Simulation summary

- tetragonal ScNi$_{2}$Si$_{2}$ (I4/mmm, no. 139), (001) slab, NSP calculation: DFT (r2SCAN) surface energy per unit area 1.9 J/m2
- trigonal Cs$_{3}$Sb$_{2}$Br$_{9}$ (P-3m1, no. 164): r²SCAN+rVV10 atomic volume 37 Å³ per atom; vs measured: volume = 37.80 Å³/atom (diffraction)
- Ca2CoTaO6 (P21/m): r²SCAN+U formation enthalpy -2.8 eV/atom
- hexagonal Li$_{2}$CuAs (P6$_{3}$/mmc, no. 194): DFT (r2SCAN) net spin moment 0.0 Bohr magnetons per atom